{"compound": "Pb6SSe2Te3(0 1 0) slab", "space_group": "No. 12", "system": "film 13.2 angstroms in thickness", "method": "DFT-PBE", "conduction band minimum below the vacuum level [eV]": 3.92}
{"compound": "Ga3PAs2(1 0 0) slab", "space_group": "No. 31", "system": "film 4.0 angstroms in thickness", "method": "DFT-PBEsol", "E_vac − E_VBM [eV]": 5.34}
{"compound": "Sr3GaP3", "space_group": "No. 64", "system": "neutral vacancy on the strontium sublattice (V_Sr) (7-fold site), 28-site supercell, all Δμ = 0 relative to the elemental phases", "method": "PBE+D3(BJ)", "remark": "doubtful: it includes the strain energy of another functional's geometry", "energy of formation [eV]": 4.71}
{"compound": "tetragonal perovskite SrHfO3", "measured": "SrHfO3 (Pnma): formation enthalpy = -1784 kJ/mol (298 K, Kubaschewski's thermochemical tables)", "method": "DFT-r2SCAN", "remark": "doubtful: it includes the strain energy of another functional's geometry", "heat of formation [eV atom⁻¹]": -3.74}
{"compound": "pyrite-type NiS2", "space_group": "Pa-3", "method": "DFT-r2SCAN", "average DOS within approximately ±0.4 eV of the Fermi level [states/eV per atom]": 0.695}
{"compound": "SiGe", "space_group": "No. 156", "system": "antimony replacing silicon (Sb_Si), substitution level 1/18", "method": "DFT-r2SCAN", "unit cell dimension a [Å]": 3.928, "unit cell dimension c [Å]": 6.506, "average distance from the dopant site to its 4 nearest neighbors [Å]": 2.607, "change in average atomic volume [%]": 1.986}
{"compound": "In3AlP4", "space_group": "P3m1", "method": "DFT-PBEsol", "unit cell dimension a [Å]": 4.074, "unit cell dimension c [Å]": 13.40, "density [g/cc]": 4.269, "mean nearest-neighbor separation [Å]": 2.473, "shortest interatomic contact [Å]": 2.371}
{"compound": "ScRu", "system": "(110)-oriented film, ca. 9 Å thick, outermost scandium exchanged for hafnium", "method": "PBE+SOC", "remark": "doubtful: the average over energy may be far from the value at the Fermi level itself, and can even change the other way", "average DOS within approximately ±0.2 eV of the Fermi level [states/eV per atom]": 0.938}
{"compound": "WMoS4", "space_group": "No. 160", "system": "neutral vacancy on the tungsten sublattice (V_W), periodic cell with 24 atoms", "method": "PBE+D3(BJ)", "remark": "doubtful: the moment doesn't fit the electron count, so bands are partly filled on this k-mesh", "total spin magnetic moment of the cell [Bohr magnetons]": 0.985, "largest single-site spin moment (m_max) [Bohr magnetons]": 0.126}
{"compound": "Sb4S3Se3", "space_group": "No. 10", "system": "nanosheet, thickness of 2 layers", "method": "DFT (LDA)", "conduction band minimum below the vacuum level [eV]": 5.07}
{"compound": "In4PAs3", "space_group": "No. 25", "method": "DFT (LDA)", "remark": "doubtful: it includes the strain energy of another functional's geometry", "heat of formation [eV atom⁻¹]": -0.18}
{"compound": "Rb4PbCl6", "space_group": "No. 167", "method": "PET-MAD-S 1.6+D3(BJ) (machine-learned potential)", "V/N [Å3/atom]": 33.0}
{"compound": "Cd2ZnS3(11-20) slab", "space_group": "No. 156", "system": "film 8.1 angstroms in thickness", "method": "DFT-PBE", "E_vac − E_VBM [eV]": 6.04}
{"compound": "NbW2GeSi5", "space_group": "Cm", "system": "neutral Si vacancy (site 5 of 5), 27-atom cell", "method": "DFT-r2SCAN", "average DOS within approximately ±0.4 eV of the Fermi level [states/eV per atom]": 0.330}
{"compound": "In3PSbAs", "space_group": "No. 25", "method": "DFT-r2SCAN", "mean separation ⟨d⟩ between antimony and its 4 closest neighbors [Å]": 2.807}
{"compound": "AlGaPAs(0 1 0) slab", "space_group": "No. 26", "system": "film 20.4 angstroms in thickness", "method": "MS2", "E_vac − E_VBM [eV]": 5.42}
{"compound": "ZrTiN(1 0 0) slab", "space_group": "No. 31", "system": "film 4.8 angstroms in thickness", "method": "DFT (LDA)", "vacuum work function [eV]": 3.60}
{"compound": "Pb3ZrHfTiO9", "space_group": "No. 6", "method": "optB86b-vdW", "remark": "doubtful: it includes the strain energy of another functional's geometry", "ΔE_mix vs. Pm Pb3ZrTi2O9 and Pm Pb3ZrHf2O9 [meV/atom]": 1.274}
{"compound": "2H-MoTe2", "system": "nanosheet, 1 layer thick", "method": "DFT (LDA)", "cleaving energy [J/m^2]": 0.25}
{"compound": "hexagonal WSi2", "space_group": "No. 180", "system": "molybdenum replacing tungsten (Mo_W), substitution level 1/9", "method": "DFT-r2SCAN", "unit cell dimension a [Å]": 4.582, "unit cell dimension c [Å]": 6.607, "average distance from the dopant site to its 10 nearest neighbors [Å]": 2.616, "change in average atomic volume [%]": -0.024}
{"compound": "RuPt(1 0 0) slab", "space_group": "No. 31", "system": "film 6.8 angstroms in thickness", "method": "DFT-PBEsol", "surface energy per unit area [J/m^2]": 2.88}
{"compound": "PtNi3Ge2Si2", "space_group": "No. 38", "system": "cobalt replacing nickel (Co_Ni) (10-fold site), substitution level 1/12", "method": "DFT-r2SCAN", "average DOS within approximately ±0.4 eV of the Fermi level [states/eV per atom]": 0.239}
{"compound": "Al2B2As3Sb(0 1 0) slab", "space_group": "No. 8", "system": "film 5.6 angstroms in thickness", "method": "PBEsol+D3(BJ)", "vacuum work function [eV]": 5.05}
{"compound": "orthorhombic MnCoSi(0 1 0) slab", "space_group": "No. 62", "system": "film 7.2 angstroms in thickness", "method": "DFT (LDA)", "total magnetic moment per atom [Bohr magnetons per atom]": 1.20}
{"compound": "ZrAl2Ru3", "space_group": "No. 164", "method": "DFT-PBEsol", "average DOS within approximately ±0.4 eV of the Fermi level [states/eV per atom]": 0.600, "modulus of rigidity (Hill average) [GPa]": 95.95, "polycrystalline Young's modulus (Hill) [GPa]": 249.8, "highest phonon frequency at q = 0 for the cell used in the calculation [cm-1]": 318.2, "ħω_p (directional average) [eV]": 4.475, "unscreened plasma energy in the basal plane [eV]": 4.610}
{"compound": "BaCa2NBi", "space_group": "P4/mmm", "method": "PBE+D4", "V/N [Å3/atom]": 27.7}
{"compound": "Mo3CoB3", "space_group": "Cmcm", "method": "PW91", "remark": "doubtful: it includes the strain energy of another functional's geometry", "heat of formation [eV atom⁻¹]": -0.51}
{"compound": "AlGaN2", "space_group": "Cm", "system": "neutral H interstitial, under -1% of biaxial strain in the (11-20) plane, 32-atom cell", "method": "AM05", "total spin magnetic moment of the cell [Bohr magnetons]": 0.968, "largest single-site spin moment (m_max) [Bohr magnetons]": 0.345}
{"compound": "NbNiSi", "space_group": "F-43m", "system": "(110) surface, 5.9 Å film", "method": "DFT (LDA)", "vacuum work function [eV]": 4.78}
{"compound": "Hf2Zr3SiCN3", "space_group": "No. 44", "method": "vdW-DF-C09", "average DOS within approximately ±0.4 eV of the Fermi level [states/eV per atom]": 0.305}
{"compound": "NbW", "space_group": "No. 65", "method": "DFT-PBE", "average DOS within approximately ±0.4 eV of the Fermi level [states/eV per atom]": 0.681}
{"compound": "Mo2SSe3", "space_group": "P3m1", "system": "Sb substituting for Se (site 2 of 3), 1 in 12", "method": "PBE+D3(BJ)", "unit cell dimension a [Å]": 3.245, "unit cell dimension c [Å]": 12.63, "average distance from the dopant site to its 3 nearest neighbors [Å]": 2.763, "change in average atomic volume [%]": 0.603}